Task: estimate the DFT-HSE06 result for zinc-blende InAs (F-43m).
Answer: calculated largest energy gap near the Fermi level 0.554 eV and calculated energy gap between occupied and unoccupied states 0.554 eV
Experiment gives InAs (F-43m) a band gap of 0.36 eV (cubic, 300 K).

Task: estimate the DFT-PBEsol result for the In5As4Sb(11-20) surface (R3m) (8.7 Å thick layer).
Answer: ionization potential (IP) 4.84 eV

Task: estimate the HSE06@PBE result for the (110) surface of orthorhombic tridymite (SiO2) (C2221) (4.4 Å film).
Answer: ionization potential (IP) 9.74 eV
In experiments on SiO2 (amorphous), the ionisation energy is 9.4 eV.

Q: What does DFT-PBEsol give for the cubic boron monoarsenide(110) surface (F-43m) (10.2 Å thick layer) (remark: doubtful: it includes the strain energy of another functional's geometry)?
A: The surface energy per unit area is 1.67 J m⁻².

Task: estimate the DFT-PBE result for the Re2Cr(0001) surface (P-3m1) (6.6 Å thick layer) (remark: doubtful).
Answer: mean distance to the closest neighbouring atom 2.578 angstrom, film thickness measured between the outermost atomic centers 4.082 angstrom and shortest interatomic distance d_min 2.578 angstrom

Task: estimate the PW91 result for the TaW(100) surface (Cmmm) (6.4 Å thick layer).
Answer: calculated band gap 0.00 eV

Q: What does DFT-PBE give for a neutral Pt-on-Te antisite in PtSeTe (P3m1) (27-atom cell, from the pure elements)?
A: The E_form is 0.78 eV.

Q: What does PBE+D3(BJ) give for W2MoReS8 (Pm) (remark: doubtful)?
A: The near-Fermi-level density of states (DOS, window half-width ≈ 0.4 eV) is 0.329 states/eV per atom.

Q: What does HSE06@PBE give for the chalcopyrite MgSnAs2(110) surface (6.5 Å thick layer)?
A: The CBM depth below vacuum is 4.47 eV.

Task: estimate the HSE06@PBE result for a (001) slab of molybdomenite (lead(II) selenite) (19.2 Å thick layer).
Answer: CBM depth below vacuum 2.41 eV

Task: estimate the DFT (LDA) result for m-gallium(II) telluride.
Answer: average electron effective mass 0.17 m0

Task: estimate the DFT-PBEsol result for gallium at the lead position in scotlandite (lead(II) sulfite) (1 out of 6).
Answer: energy of substitution 1.70 eV

Task: estimate the AM05 result for CsKAg4Cl4IBr (Pm) (remark: doubtful).
Answer: hole effective mass (harmonic mean over directions) 2.365 m0

Q: What does DFT-PBE give for C54-titanium disilicide (remark: doubtful: it includes the strain energy of another functional's geometry)?
A: The formation energy from the elements is -0.55 eV per atom.
Experimentally, it has a formation enthalpy of -170 kJ/mol (give or take 0.029, by high-temperature calorimetry).

Task: estimate the DFT-r2SCAN result for the Al6P2As3Sb(010) surface (Cm) (6.1 Å thick layer).
Answer: mean distance to the closest neighbouring atom 2.381 angstrom, film thickness measured between the outermost atomic centers 4.508 angstrom and shortest interatomic distance d_min 2.299 angstrom

Task: estimate the vdW-DF-cx result for chlorine at the oxygen position in O3-sodium cobalt oxide (R-3m) (25% Cl substitution) (remark: doubtful: the moment doesn't fit the electron count, so bands are partly filled on this k-mesh).
Answer: total magnetization of the cell 6.291 Bohr magnetons and maximum atom-resolved spin moment 2.557 Bohr magnetons

Q: What does DFT-PBEsol give for ScInO3 (R32)?
A: The lattice constant a is 5.408 angstrom, the unit cell dimension c is 14.47 angstrom, the density is 5.649 g/cc, the mean distance to the closest neighbouring atom is 2.096 angstrom and the average bond length from Sc to its 6 closest atoms is 2.129 angstrom.

Q: What does mBJ give for Zn substituting for Al in Y3AlO6 (R3) (1 in 4)?
A: The total magnetization of the cell is 1 Bohr magnetons and the maximum atom-resolved spin moment is 0.173 Bohr magnetons.

Task: estimate the PET-MAD-S 1.6 (machine-learned potential) result for Y2Sc3N5 (C2/m).
Answer: arithmetic mean of the Voigt and Reuss shear moduli 138.5 GPa, Young's modulus E in the Hill approximation 323.6 GPa, Poisson's ratio from the Hill-averaged bulk and shear moduli 0.168, polycrystalline longitudinal sound velocity 8.334 km/s, transverse elastic wave velocity in the polycrystal 5.263 km/s and θ_D from the mean sound velocity 738.9 K

Task: estimate the DFT-r2SCAN result for a (100) film of VO2 (about 9 Å thick, with Se for the outermost O).
Answer: net magnetization 0.39 μB per atom

Task: estimate the PET-OMat-S (machine-learned potential) result for antimony at the selenium position (site 2 of 3) in Hg2SSe (P3m1) (1 out of 9).
Answer: energy of substitution 1.20 eV

Task: estimate the DFT-PBEsol result for the (110) surface of WAlAs (I4mm) (11.6 Å film).
Answer: calculated band gap 0.00 eV

Task: estimate the DFT-PBEsol result for neutral interstitial antimony in GaBSb2 (P-4m2) (32-atom simulation cell, with respect to the elemental phases).
Answer: E_form 2.59 eV

Q: What does MACE-MPA-0 (machine-learned potential) give for boron at the silicon position in GeSiO4 (Cmmm) (1 out of 4)?
A: The energy of substitution is 4.35 eV.

Task: estimate the DFT-PBEsol result for phosphorus at the oxygen position in Zn2HfO4 (I4_1/amd) (1 out of 16).
Answer: energy of substitution 5.52 eV

Task: estimate the DFT-r2SCAN result for Heusler TiCo2Mn (remark: doubtful).
Answer: near-Fermi-level density of states (DOS, window half-width ≈ 0.2 eV) 0.348 states/eV per atom, Fermi-surface average of v_F 4.218 10⁵ m/s, spin polarization near the Fermi level 76.98 % and maximum atom-resolved spin moment 3.408 Bohr magnetons

Q: What does DFT-PBEsol give for the Cs2Se3(100) surface (Cmc2_1) (16.2 Å thick layer) (remark: doubtful: it includes the strain energy of another functional's geometry)?
A: The surface energy per unit area is 0.18 J m⁻².

Task: estimate the revTPSS result for tin at the scandium position (site 2 of 2) in Sc3AlN4 (I4/mmm) (1 out of 12) (remark: doubtful: it includes the strain energy of another functional's geometry).
Answer: energy of substitution 4.69 eV

Task: estimate the DFT-PBE result for In2Ga3As3N2 (C2) (remark: doubtful: it includes the strain energy of another functional's geometry).
Answer: formation energy from the elements -0.12 eV per atom

Task: estimate the rSCAN result for MgO (Fm-3m).
Answer: bulk elastic modulus 173 GPa
When it is measured, the bulk modulus is 160 GPa (NaCl-type cubic, powder, 300 K, synchrotron XRD in diamond-anvil cell).

Task: estimate the DFT-PBEsol result for the AlSc2N3(001) surface (I4/mmm) (19.6 Å thick layer).
Answer: ionization potential (IP) 2.89 eV

Q: What does DFT-PBE give for HfNb2CN2 (Immm)?
A: The near-Fermi-level density of states (DOS, window half-width ≈ 0.2 eV) is 0.403 states/eV per atom.